* Bi1 Br1 Cd1 S2(100) (C2/m, No. 12), 6.6 Å film: GGA-PBE CBM depth below vacuum 4.17 eV
* α-SnO, Ga-on-Sn substitution (Ga_Sn), 1 in 16: PBE+D3(BJ) a-axis lattice constant 3.803 Å, lattice parameter c 4.713 Å, average bond length at the dopant site (4 nearest neighbors) 2.169 Å, ΔV/V (per-atom volumes) -2.352 %
* RuV2WO10 (Pmn21): GGA-PBEsol average DOS within approximately ±0.4 eV of the Fermi level 0.274 states/eV per atom
* monoclinic Ga2O3(100), 11.9 Å film: r²SCAN CBM depth below vacuum 4.51 eV; vs experiment: electron affinity 4 eV (single crystal, (100) face, photoemission spectroscopy)
* AuIn2 (P4/nmm), (100) surface, 7.1 Å film: GGA-PBE average nearest-neighbor distance 2.884 Å, vertical distance between the film's topmost and bottommost nuclei 5.937 Å, shortest interatomic distance 2.753 Å
* S4 Se2 Zr3 (C2/m, No. 12), sheet, 2 layers: PBE+D3(BJ) harmonic mean of the directional hole effective masses 0.219 m0
* spinel Zn2SnO4, neutral Zn-on-Sn antisite (Zn_Sn), 28-atom cell: TPSS theoretical HOMO-LUMO energy gap ΔE_HL 0.000 eV
* Mg4 O5 Zn1 (C2/m, No. 12), Cl-on-O substitution (Cl_O) (next to 5 Mg and 1 Zn), 1 in 15: GGA-PBE theoretical largest eigenvalue gap in the neighborhood of the Fermi level 3.014 eV, theoretical HOMO-LUMO energy gap ΔE_HL 0.000 eV
* In1 N4 Sc2 Y1(100) (I-4m2, No. 119), 11.6 Å film: GGA-PBE ionization energy 3.45 eV
* rock-salt PbTe(001), 9.7 Å film: rev-vdW-DF2 CBM depth below vacuum 3.91 eV; vs experiment: PbTe (Fm-3m): electron affinity 4.7 eV
* L12 Pt3In (Pm-3m, No. 221), Ga-on-In substitution (Ga_In), 1 in 8: PW91 average DOS within approximately ±0.4 eV of the Fermi level 0.650 states/eV per atom
* N1 Ti1 Zr1(100) (Pmn21, No. 31), 4.7 Å film: LDA specific surface energy 2.66 J/m²
* hcp Cd(0001), 22.6 Å film: PBEsol+SOC average DOS within approximately ±0.2 eV of the Fermi level 0.215 states/eV per atom
* ThCr2Si2-type YIr2Si2, neutral Si-on-Ir antisite (Si_Ir), 25-atom cell, from the pure elements: r2SCAN+rVV10 E_form 2.74 eV
* Mo1 Ta1 W1 (I4mm, No. 107), Nb-on-Ta substitution (Nb_Ta), 1 in 9: r²SCAN substitutional energy 0.20 eV
* Br1 N2 Sc1 V2(11-20) (P-6m2, No. 187), 7.8 Å film: GGA-PBE vacuum work function 3.55 eV